Computed values

As measured, CdS (P63mc) has a band gap of 2.4 eV (bulk).
Q: What does HSE06@PBE give for greenockite (CdS)?
A: The calculated energy band gap is 1.97 eV.

In the lab, unstrained SiO2 (quartz, P3121) shows a band gap of 9.0 eV (approximate).
Q: What does WC give for SiO2 in Ima2 (+1.6% biaxial strain in the (001) plane, other dimensions held)?
A: The calculated energy band gap is 5.74 eV.

Task: estimate the GW (G0W0 from PBE) result for Y2Ni2BiSb in R3m.
Answer: calculated energy band gap 0.69 eV

Q: What does PBE give for C$_{2}$HfTa in #10 (+2.4% [100] uniaxial strain)?
A: The calculated energy band gap is 0.00 eV.

Q: What does PBEsol give for ordered SnS$_{0.5}$Te$_{0.5}$ in #6 (under biaxial strain of +0.75% in the (010) plane)?
A: The calculated energy band gap is 0.00 eV.

Task: estimate the PBE result for TlGaPAs in P3m1 (-2% uniaxial strain along [0001]).
Answer: calculated energy band gap 0.00 eV

Task: estimate the HSE06@PBE result for β-Ge3N4 in P63/m (+1.5% biaxial strain in the (0001) plane, other dimensions held).
Answer: calculated energy band gap 3.19 eV

Q: What does GW (G0W0 from PBE) give for AlGaLaO$_{6}$Y in #146?
A: The calculated energy band gap is 6.38 eV.

Experiment gives ZnS (P63mc) a band gap of 3.85 eV (4H).
Task: estimate the WC result for 4H-ZnS in P63mc.
Answer: calculated energy band gap 1.88 eV

Task: estimate the PBEsol+U result for ordered HfGe$_{0.5}$Si$_{0.5}$O$_{4}$ in #119.
Answer: calculated energy band gap 4.77 eV

Q: What does r2SCAN+rVV10 give for BiGe$_{2}$KO$_{6}$ in #121 (keeping the KBiHf$_{2}$O$_{6}$ lattice)?
A: The calculated energy band gap is 0.50 eV.

Q: What does HSE03 give for normal spinel Mg$_{2}$O$_{4}$Sn (under 10 GPa)?
A: The calculated energy band gap is 3.74 eV.

Q: What does PBE give for Ir3CoAl6 in P3m1?
A: The calculated energy band gap is 0.00 eV.

Q: What does PBEsol give for Al$_{2}$Ga$_{4}$N$_{3}$P$_{3}$ in #8 (under biaxial strain of -4.5% in the (100) plane)?
A: The calculated energy band gap is 0.00 eV.

Task: estimate the HSEsol result for GeSc4Te7 in P-3m1 (-1.6% biaxial strain in the (0001) plane).
Answer: calculated energy band gap 0.95 eV

Task: estimate the PBE result for Al$_{3}$O$_{7}$Ta in #20.
Answer: calculated energy band gap 2.95 eV

Q: What does PBEsol give for Zr2CrB2 in P4/mbm (no spin)?
A: The calculated energy band gap is 0.00 eV.

Task: estimate the HSE06 result for O$_{3}$PbTi in #160.
Answer: calculated energy band gap 3.59 eV

Q: What does PBE+D3 give for GeSSe in C2/m?
A: The calculated energy band gap is 0.00 eV.

Task: estimate the PBE result for Cu$_{2}$Ru in #139.
Answer: calculated energy band gap 0.00 eV

Q: What does RPBE give for ordered Sn$_{0.2}$Si$_{0.3}$Ge$_{0.5}$ in #119 (remark: doubtful: so small a gap may close between the k-points)?
A: The calculated energy band gap is 0.09 eV.

Task: estimate the GLLB-SC result for AsBInP in #31 (under biaxial strain of -2.4% in the (001) plane).
Answer: calculated energy band gap 0.73 eV

Task: estimate the HSEsol result for CuLi$_{2}$Sb in #225 (keeping the NaLi$_{2}$Sb lattice).
Answer: calculated energy band gap 0.00 eV

Q: What does LAK give for ordered Zr$_{0.5}$Hf$_{0.5}$VSi$_{2}$ in #25 (under 4 GPa)?
A: The calculated energy band gap is 0.00 eV.

As measured, PbSe0.5Te0.5 (alloy, Fm-3m) at ambient pressure has a band gap of 0.3 eV (300 K, optical gap).
Q: What does r2SCAN give for ordered PbSe$_{0.5}$Te$_{0.5}$ in #166 (under 0.5 GPa)?
A: The calculated energy band gap is 0.69 eV.

Task: estimate the PBE result for ordered Sn$_{0.125}$Si$_{0.875}$ in #25 (keeping the GeSi$_{7}$ lattice).
Answer: calculated energy band gap 0.19 eV

Task: estimate the PBE0@PBE result for AlGa$_{2}$P$_{3}$ in #156.
Answer: calculated energy band gap 2.87 eV

Q: What does optB88-vdW give for ordered Sc$_{0.4}$In$_{0.2}$Ga$_{0.4}$N in #166 (under biaxial strain of +2.25% in the (0001) plane)?
A: The calculated energy band gap is 0.89 eV.

Task: estimate the HSE03 result for LiS$_{2}$Sc in #187.
Answer: calculated energy band gap 1.78 eV

Q: What does r2SCAN give for BK$_{2}$O$_{4}$Sc in #216?
A: The calculated energy band gap is 3.62 eV.

Task: estimate the WC result for In2GaAlSb4 in Pm.
Answer: calculated energy band gap 0.00 eV

Q: What does HSE06@PBE give for ordered Na$_{0.5}$Li$_{0.5}$Cl$_{0.5}$Br$_{0.5}$ in #160?
A: The calculated energy band gap is 5.58 eV.